Computed values

Task: estimate the DFT-PBEsol result for NiAu [No. 12] (under biaxial strain of -1% in the (100) plane).
Answer: net spin moment 0.16 μB per atom

Task: estimate the DFT (LDA) result for ordered Sc0.25Ga0.25Al0.5N [No. 111].
Answer: formation energy from the elements -1.51 eV atom⁻¹

Task: estimate the DFT-PBEsol result for tantalum disilicide (TaSi2) [No. 225] (remark: doubtful).
Answer: near-Fermi-level density of states (DOS, window half-width ≈ 0.2 eV) 0.804 states/eV per atom and mean carrier speed at the Fermi energy 5.359 10⁵ m/s

Task: estimate the PET-OMat-S (machine-learned potential) result for TiCr2Ge6 [No. 21] (under biaxial strain of -4.5% in the (001) plane).
Answer: E_strained − E_unstrained 46.25 meV atom⁻¹ and average in-plane stress (σxx + σyy)/2 (tensile > 0) -12.73 GPa

Q: What does AM05 give for ordered Na2S0.5Se0.5 [No. 123] (under biaxial strain of +2% in the (001) plane)?
A: The electron band mass is 0.26 mₑ.

Q: What does SevenNet-0 (machine-learned potential) give for HfSnO4 [No. 14]?
A: The energy relative to the P-4m2 phase is -80.08 meV atom⁻¹.

Task: estimate the DFT-HSE06 result for a two-dimensional structure of vanadium(III) bromide (VBr3) (+1.5% equibiaxial in-plane strain).
Answer: EA 4.99 eV

Task: estimate the DFT-PBEsol result for Hf6NbC4N3 [No. 160].
Answer: mean atomic volume 11.7 A^3/atom

Task: estimate the DFT-PBE result for B2 MgSc (atoms initially in the CsCl-type arrangement).
Answer: calculated band gap 0.00 eV

Task: estimate the DFT-PBE result for SrH4As2O8 [No. 2].
Answer: formation energy from the elements -1.46 eV atom⁻¹

In experiments on unstrained Si3N4 (c (cubic), Fd-3m), the band gap is 4.8 eV.
Q: What does r2SCAN+D3(BJ) give for γ-silicon nitride [No. 227] (+1.5% equibiaxial strain in (001), other strain components zero)?
A: The calculated band gap is 3.80 eV.

Q: What does DFT-PBE give for PbCdSSe [No. 25]?
A: The near-Fermi-level density of states (DOS, window half-width ≈ 0.2 eV) is 0.049 states/eV per atom.

Experiment gives MgB2 (P6/mmm) a shear modulus of 115.6 GPa (polycrystal, 295 K, resonant ultrasound spectroscopy) and a Young's modulus of 272.5 GPa (ceramic, resonant ultrasound spectroscopy).
Task: estimate the DFT-PBE result for hexagonal magnesium diboride.
Answer: near-Fermi-level density of states (DOS, window half-width ≈ 0.2 eV) 0.235 states/eV per atom, mean carrier speed at the Fermi energy 8.315 10⁵ m/s, isotropic shear modulus μ (Hill approximation) 116.6 GPa, Hill Young's modulus EH 276.9 GPa, second-order elastic constant C11 422.8 GPa and second-order elastic constant C12 55.05 GPa

In experiments on AlAs (F-43m), the bulk modulus is 75.3 GPa.
Q: What does DFT-PBEsol give for rock-salt AlAs [Fm-3m]?
A: The K0 is 90 GPa.

Q: What does DFT-r2SCAN give for GeWO5 [No. 107] (remark: doubtful)?
A: The electron band mass is 1.13 mₑ.

Task: estimate the DFT-PBE result for AuBi3 [No. 123] (at p = 1 GPa).
Answer: near-Fermi-level density of states (DOS, window half-width ≈ 0.2 eV) 0.463 states/eV per atom and mean carrier speed at the Fermi energy 10.98 10⁵ m/s

Task: estimate the rev-vdW-DF2 result for alpha-manganese sulfide [No. 225] (under biaxial strain of +2.4% in the (001) plane) (remark: not the ground state).
Answer: net spin moment 2.19 μB per atom

Task: estimate the PET-OMAD-S (machine-learned potential) result for CuZr [Cm] (-1% biaxial strain in the (010) plane).
Answer: mean atomic volume 16.7 A^3/atom

Q: What does vdW-DF-cx give for Y2Pt2BiSb [No. 160] (remark: doubtful: it includes the strain energy of another functional's geometry)?
A: The formation energy from the elements is -1.10 eV atom⁻¹.

Task: estimate the DFT-PBEsol result for ordered W0.75Mo0.25O3 [No. 25] (uniaxially strained by +1.5% along [010]).
Answer: calculated direct band gap 0.342 eV

Q: What does DFT (LDA) give for a sheet of ZnPb2O3?
A: The electron band mass is 0.45 mₑ.

Q: What does MACE-MPA-0 (machine-learned potential) give for ordered In0.75Al0.25P [No. 8]?
A: The mean atomic volume is 25.0 A^3/atom.

Task: estimate the DFT-PBEsol result for a two-dimensional structure of Mo3S5Se (remark: doubtful).
Answer: ionization potential (IP) 5.71 eV

Q: What does DFT-PBEsol give for YInGa2Al2As6 [No. 8]?
A: The mean atomic volume is 25.2 A^3/atom.